* rhombohedral C4Cl3CoO4Pb [R3]: mBJ electron effective mass m* 5.39 m_0
* delta-AlK3F6, +2% biaxial strain in the (001) plane: HSE06 calculated smallest direct gap 8.347 eV, strain-induced change in total energy 3.237 meV atom⁻¹, avg. in-plane stress (+ = tension) 1.843 GPa
* simple cubic As: HSE06+D3(BJ) (remark: doubtful) compression modulus 97 GPa [experiment: As (R-3m): bulk modulus = 41.2 GPa (single crystal, single-crystal X-ray diffraction in helium at room temperature)]
* tetragonal Y4Hf3 intermetallic [I4/mmm]: BEEF-vdW density of states within about 0.2 eV of the Fermi energy 1.651 states/eV per atom
* orthorhombic WRuCoSi3 (tungsten ruthenium cobalt silicide) [Pmm2]: PET-OMat-S (machine-learned potential) atomic volume 15 Å³/atom
* rhombohedral Ba4O3 (barium oxide) [R-3m], at 1 GPa: r²SCAN density of states within about 0.2 eV of the Fermi energy 0.356 states/eV per atom
* orthorhombic GaScYLaC [Pmmm], +1.6% biaxial strain in the (001) plane: WC density of states within about 0.4 eV of the Fermi energy 0.600 states/eV per atom
* V8Ir [I4/mmm]: LDA density of states within about 0.2 eV of the Fermi energy 1.112 states/eV per atom
* HfAlN [P4/nmm]: r²SCAN compression modulus 149 GPa
* W2ZrPd4Ge2Si2 [Immm]: PBEsol calculated density 10.77 g/cc, average nearest-neighbor distance 2.481 Å, a-axis lattice constant 3.459 Å, lattice parameter b 7.447 Å, lattice constant c 13.00 Å, mean bond length between the W site and its 13 nearest neighbours 2.850 Å
* tetragonal Ba5CuZn4 intermetallic [P4/mmm]: PET-MAD-S 1.6 (machine-learned potential) softest optical mode frequency at q = 0 (negative if unstable) 25.68 cm-1
* orthorhombic CsKMgPb intermetallic [Amm2]: WC atomic volume 43 Å³/atom
* tetragonal Nb4CoNi3Ge4 (niobium cobalt nickel germanide) [I-42m]: PBEsol density of states within about 0.4 eV of the Fermi energy 0.724 states/eV per atom
* triclinic C22H4F8O2 [P-1], at 4 GPa: r2SCAN+D3(BJ) atomic volume 9 Å³/atom [experiment: C22H4F8O2 (P-1) at ambient pressure: volume = 11.08 Å³/atom (296 K, diffraction)]
* trigonal Pt2Nb2Se5Te3 [P3m1]: r2SCAN+rVV10 elastic stiffness c33 29.55 GPa, elastic stiffness c44 14.96 GPa, Voigt-Reuss-Hill Poisson ratio ν_VRH 0.243
* Pb2CdSnSe4 [R-3m]: r²SCAN electron effective mass m* 0.15 m_0